Simulation summary

formula, space group, method, modulus of rigidity (G) [GPa], Young modulus [GPa], Poisson's coefficient ν, density ρ [g/cc], B [GPa], AU, experiment
Mn7O12, Im-3, r2SCAN+U, 89.9, 236, 0.31, 5.03, 207, 0.00, -
Mg3CuAu2, Cmmm, r²SCAN, 34.9, 92.2, 0.32, 8.75, 86.6, 2.9, -
RhRuNbGe, #119, r²SCAN, 63.6, 175, 0.38, 10.4, 243, 2.5, -
AlTiNi₂, #225, r²SCAN, 71.4, 189, 0.33, 6.39, 181, 1.0, "density 6.38 g/cm³ (DO3); AlTiNi2 (phase not stated): Young's modulus 262.3 GPa (reaction phase in brazed joint, nanoindentation)"
RhMnMoSi, #216, r²SCAN, 102, 264, 0.29, 8.75, 214, 0.13, -
SnInZr₄, #124, r²SCAN, 61.3, 154, 0.25, 7.21, 103, 0.38, -
Ag2Zn3Al7, P2/m, r²SCAN, 26.7, 72.0, 0.35, 4.99, 78.2, 0.82, -
AlFe, #123, r²SCAN, 56.9, 146, 0.28, 5.45, 105, 12, "AlFe (Pm-3m): bulk modulus 152 GPa; AlFe (Pm-3m): density 5.6 g/cm³; AlFe (ordered body centered cubic, Pm-3m): Young's modulus 260.4 GPa"
Y8Sn5P, I-4, r²SCAN, 33.7, 86.2, 0.28, 5.74, 64.3, 0.46, -
YBiB₂O₆, #148, r²SCAN, 52.7, 140, 0.33, 5.54, 133, 1.3, -
NiRhTaO6, P42nm, r2SCAN+U, 92.5, 241, 0.30, 7.50, 203, 1.5, -
Al₄AuPdSr₂, #38, r²SCAN, 35.8, 88.9, 0.24, 5.34, 54.7, 0.63, -
Sn₄Cu₂Ca₃, #12, r²SCAN, 26.9, 69.0, 0.28, 5.45, 52.6, 1.4, -
Mn₅Cr₄V, #123, r²SCAN, 73.5, 173, 0.18, 6.33, 88.6, 0.30, -
ZnF₂, #60, r²SCAN, 35.6, 96.5, 0.35, 5.05, 110, 0.41, "ZnF2 (P42/mnm): shear modulus 39.4 GPa, bulk modulus 105 GPa; ZnF2 (rutile, P42/mnm): Poisson's ratio 0.334 (296 K, Hill average from single-crystal elastic constants, ultrasonic pulse); ZnF2 (tetragonal, P42/mnm): density 4.84 g/cm³"
RhMgAsO₆, #163, r²SCAN, 79.8, 202, 0.27, 5.29, 132, 0.63, -